Calculated properties

Formula & Space group & Case & Functional & Volume [Å³ per atom] & expt. \\
\hline
orthorhombic AgAl3 & #59 & - & DFT-LDA & 15.8 & - \\
orthorhombic LuCoC2 & #38 & - & r2SCAN meta-GGA & 11.3 & - \\
wurtz-stannite Ag2ZnSiS4 & - & under biaxial strain of -2% in the (001) plane & PBEsol+D3 & 19.1 & - \\
Sr2Ir & Fm-3m & - & r2SCAN meta-GGA & 31.3 & - \\
rhombohedral RbK2ScBr6 & #146 & - & r2SCAN meta-GGA & 37.8 & - \\
10H-SiC & #156 & under uniaxial strain of -1% in the [0001] direction & GGA-PBEsol & 10.3 & unstrained SiC (P3m1): volume 10.34 Å³/atom (diffraction) \\
monoclinic SnPt2S2Se4 & #8 & - & rVV10 & 22.6 & - \\
trigonal ZrSn2S3Se3 & #156 & under uniaxial strain of -0.75% in the [11-20] direction & r2SCAN+D3(BJ) & 24.3 & - \\
Hg3ZnS3Se & Pm & - & Stillinger-Weber (force field) & 24.5 & - \\
CaScCu2Pb2 & P-3m1 & - & DFT-LDA & 20.6 & - \\
tetragonal Ca4ZnO5 & #79 & - & MACE-MPA-0+D3(BJ) (machine-learned potential) & 13.0 & - \\
tetragonal Ti8CuAgZn2 & #139 & - & PET-OMat-S (machine-learned potential) & 16.4 & - \\
monoclinic Ba2In3Sn & #8 & - & r2SCAN meta-GGA & 33.3 & - \\
orthorhombic Zr3Mo & #71 & - & OFR2 & 20.6 & - \\
SrAgZnGe2 & I-4m2 & - & HSE06 hybrid DFT & 21.1 & - \\
Y2InSbTe6 & Cm & - & r2SCAN+D3(BJ) & 33.9 & - \\